First-principles data

Q: What does PBEsol give for ordered KCl₀.₅Br₀.₅ [R3̄m, no. 166] (+1.5% (0001) biaxial strain)?
A: The cell volume per atom is 33 A^3/atom.

Task: estimate the PET-MAD-S 1.6 (machine-learned potential) result for shandite-type Ni₃Sn₂S₂ (+1% (112̄0) biaxial strain).
Answer: cell volume per atom 17 A^3/atom
Experiment gives unstrained Ni3Sn2S2 (R-3m) a volume of 16.19 Å³/atom (diffraction).

Task: estimate the r²SCAN result for Lu2TaNbO8 [C2].
Answer: cell volume per atom 12 A^3/atom

Q: What does CHGNet 0.3.0 (machine-learned potential) give for CoZn₅O₆ [P3m1, no. 156]?
A: The cell volume per atom is 12 A^3/atom.

Task: estimate the PBEsol result for zincblende Sn₀.₅Ge₀.₅.
Answer: cell volume per atom 29 A^3/atom

Q: What does r2SCAN+D3(BJ) give for AlTaS₂Se₂ [Pm, no. 6]?
A: The cell volume per atom is 21 A^3/atom.

Q: What does r²SCAN give for PbCuPF [P4/mmm, no. 123]?
A: The cell volume per atom is 19 A^3/atom.

Q: What does PET-OMat-S (machine-learned potential) give for CoCdSb₂S₂ [Pm, no. 6] (-3% (001) biaxial strain)?
A: The cell volume per atom is 20 A^3/atom.

Task: estimate the PET-OMat-S (machine-learned potential) result for hetaerolite (ZnMn₂O₄) (under uniaxial strain of +2.4% in the [001] direction) (remark: not the ground state).
Answer: cell volume per atom 11 A^3/atom
In experiments on unstrained ZnMn2O4 (I41/amd), the volume is 10.80 Å³/atom (diffraction).

Q: What does MACE-MPA-0 (machine-learned potential) give for PbHfSi₃O₉ [P6̄c2, no. 188]?
A: The cell volume per atom is 14 A^3/atom.

Task: estimate the PBE result for K2NaScF6 [P4/mmm] (P4/mmm order with 33% unlike pairs).
Answer: cell volume per atom 16 A^3/atom
In experiments on K2NaScF6 (Fm-3m), the volume is 15.20 Å³/atom (diffraction).

Task: estimate the r²SCAN result for Heusler MnPd2Sb [Fm-3m].
Answer: cell volume per atom 17 A^3/atom
When it is measured, the volume is 16.57 Å³/atom (diffraction).

Q: What does rigid-ion Morse (force field) give for CoNi₃O₄ [P2/m, no. 10] (under uniaxial strain of +0.75% in the [100] direction)?
A: The cell volume per atom is 9 A^3/atom.

Task: estimate the PBE result for Cd₃SeTe₂ [P3m1, no. 156] (P3m1-ordered, unlike-pair fraction 33%).
Answer: cell volume per atom 34 A^3/atom

Q: What does PBEsol give for TlAlSSe [R3m, no. 160] (+2.25% (0001) biaxial strain)?
A: The cell volume per atom is 22 A^3/atom.

Q: What does PBE give for TaNbCN [Pm, no. 6] (under uniaxial strain of -1.5% in the [100] direction)?
A: The cell volume per atom is 14 A^3/atom.

Task: estimate the PBE result for ilmenite-type ZnSiO₃ [R3̄, no. 148].
Answer: cell volume per atom 9 A^3/atom
In experiments on ZnSiO3 (C2/c), the volume is 11.05 Å³/atom (diffraction).

Task: estimate the PBE result for WC-type WN.
Answer: cell volume per atom 10 A^3/atom
When WN (P-6m2) is measured, the volume is 10.23 Å³/atom (diffraction).

Q: What does SevenNet-l3i5 (machine-learned potential) give for ordered NaTa₀.₅Nb₀.₅O₃ [P4/m, no. 83]?
A: The cell volume per atom is 12 A^3/atom.

Task: estimate the PBE result for OsCoSi₄ [Cmce, no. 64].
Answer: cell volume per atom 14 A^3/atom

Task: estimate the PBE result for In₅Sn [R32, no. 155].
Answer: cell volume per atom 28 A^3/atom

Q: What does PBEsol give for ordered Mg₀.₅Zn₀.₅GeO₂ [Pm, no. 6] (Pm-ordered, unlike-pair fraction 58%)?
A: The cell volume per atom is 13 A^3/atom.

Task: estimate the LDA result for PbSnO₃ [Amm2, no. 38].
Answer: cell volume per atom 13 A^3/atom
Experiment gives PbSnO3 (Fd-3m) a volume of 15.39 Å³/atom (diffraction).

Q: What does revPBE give for ordered Ba₁.₅Sr₁.₅SnS [P4̄m2, no. 115]?
A: The cell volume per atom is 41 A^3/atom.